Calculated properties

Mg3ZnO4 in P4/mmm, (110) surface, 10.6 Å film by PBEsol → CBM depth below vacuum 2.36 eV
3R-NbSe2, freestanding sheet, 3 layers thick by PBE+D3(BJ) → average nearest-neighbor distance ⟨dNN⟩ 2.593 Å, thickness d from the bottommost to the topmost atom 15.86 Å, average interlayer spacing 6.239 Å
CoNiSi4 in P4/mmm, (101) surface, 12.3 Å film by rVV10 → E_vac − EF 5.03 eV
stishovite (SiO2) in P42/mnm, F substituting for O, 1 in 16 by PBEsol → lattice constant a 4.258 Å, lattice constant c 2.722 Å, mean distance between the dopant and its 3 nearest neighbours 1.969 Å, volumetric strain based on volume per atom 4.512 %
TiSnSe4 in P21/m, sheet, 2 layers by PBE+D3(BJ) → E_vac − E_VBM 5.49 eV
Mg2HgZn2Te5 (11-20) surface in R3m, slab thickness = 9.1 Å by PBE → CBM depth below vacuum 3.91 eV
TiMoCN in P3m1, neutral point defect C_N (next to 6 Mo), 32-atom simulation cell, with respect to the elemental phases by PBEsol → E_f 1.23 eV
Sn2GeSTe2 (11-20) surface in P3m1, slab thickness = 4.2 Å by HSE06 → calculated Eg 1.55 eV
ferroelectric LiNbO3 in R3c by SevenNet-l3i5 (machine-learned potential) → average volume per atom 11.1 Å3/atom; vs expt.: volume 10.62 Å³/atom (300 K, diffraction)
MgCdF4 in Cmmm, biaxial ε∥ = +1.5% on (010) ≡ {110}_tet by PBEsol → lattice constant a 6.937 Å, b 7.060 Å, lattice constant c 3.290 Å
rutile-type RhO2 (100) surface, slab thickness = 11.2 Å by PBE (remark: doubtful: it includes the strain energy of another functional's geometry) → surface energy per unit area 1.48 J/m²
LuSbO3 in R-3 by PBEsol → average volume per atom 14.4 Å3/atom
Ni2Cu3Al5 in P4/mmm by PBE → lowest optical phonon frequency at Γ (imaginary shown as negative) 85.55 1/cm
SnPb3SeS3 in Pm-3m by PBE → average volume per atom 27.3 Å3/atom
Ca2Be4As3P in P1, point defect Te_As (site 2 of 3), on 1 of 15 sublattice sites by MACE-MPA-0 (machine-learned potential) → ΔE_sub 0.39 eV
Hf2Ta3 (100) surface in C2/m, slab thickness = 13.8 Å by rev-vdW-DF2 → surface energy per unit area 2.14 J/m²
TaC, slab model of the (001) surface, thickness of about 11 Å, with substitution of the outermost Ta by V by PBEsol → calculated Eg 0.00 eV
GeBi2Te4 in R3m, freestanding sheet, thickness 1 layer by PBEsol0 (remark: doubtful) → CBM depth below vacuum 4.94 eV
Ga3AlP2As2 in Pm by PBEsol → average distance d_avg from P to the 4 nearest atoms 2.368 Å
NiIrSi2 (100) surface in Pmn21, slab thickness = 5.2 Å by vdW-DF-cx → E_vac − EF 4.97 eV
GaAlN2 in C222, neutral point defect V_Al, -1.5% biaxial strain in the (110) plane (cubic {100}), 32-atom supercell by PBE → M_tot per cell 3 μ_B, largest on-site spin moment 0.225 μ_B
PdAu2, slab model of the (001) surface, roughly 12 angstroms thick by revPBE → E_vac − EF 4.98 eV
MnBi (10-10) surface in P63/mmc, slab thickness = 11.2 Å by PBE → surface energy per unit area 0.66 J/m²
HgZnS2 (11-20) surface in P3m1, slab thickness = 3.9 Å by PBEsol → surface energy per unit area 0.24 J/m²